Computed values

We ran r2SCAN meta-GGA on In2PAs in P213 and found that its calculated bandgap is 0.00 eV.

Experimentally, InAs0.6Sb0.4 (random alloy without CuPt ordering, F-43m) has a band gap of 0.12 eV (film, 13 K, photoluminescence). We ran DFT (PBE) on tetragonal In₅As₃Sb₂ in #119 (under biaxial strain of -0.8% in the (001) plane) and found that its calculated bandgap is 0.00 eV.

In the lab, unstrained CsI (Pm-3m) shows a band gap of 6.4 eV. We ran HSE06@PBE on CsI in Fm-3m (+2% biaxial strain in the (111) plane) and found that its calculated bandgap is 4.87 eV.

Experimentally, AlN (P63mc) has a band gap of 6.0 eV (hexagonal). When wurtzite AlN in P63mc is calculated with GW (G₀W₀@PBEsol), the calculated bandgap is 5.77 eV.

We ran HSE06@PBE on monoclinic GaAlBN₃ in #8 (P = 4 GPa) and found that its calculated bandgap is 2.79 eV.

We ran DFT (PBEsol) on rhombohedral Hf₂CN in #166 (under uniaxial strain of +1.5% in the [0001] direction) and found that its calculated bandgap is 0.00 eV.

Experiment gives WMoS2Se2 (alloy, P63/mmc) an optical gap of 1.74 eV (nanostructure, UV-Vis absorbance). We ran HSE06@PBE on trigonal WMoS₂Se₂ in #156 (under biaxial strain of +2.4% in the (0001) plane) and found that its calculated bandgap is 1.06 eV.

We ran r2SCAN+D4 on orthorhombic InGaAl₂Sb₄ in #25 and found that its calculated bandgap is 0.79 eV.

In experiments on unstrained ZnO (P63mc), the band gap is 3.2 eV (300 K). We ran DFT (PBE) on wurtzite ZnO in P63mc (+1.5% biaxial strain in the (0001) plane, other dimensions held) (remark: doubtful) and found that its calculated bandgap is 0.69 eV.

When monoclinic ZnHfO₃ in #8 is calculated with HSE06 hybrid DFT, the calculated bandgap is 4.44 eV.

When rhombohedral InAlO₃ in #161 is calculated with DFT (PBE), the calculated bandgap is 2.48 eV.

In experiments on Si (Fd-3m), the band gap is 1.1 eV (bulk). When 4H-Si is calculated with HSE06 hybrid DFT, the calculated bandgap is 1.29 eV.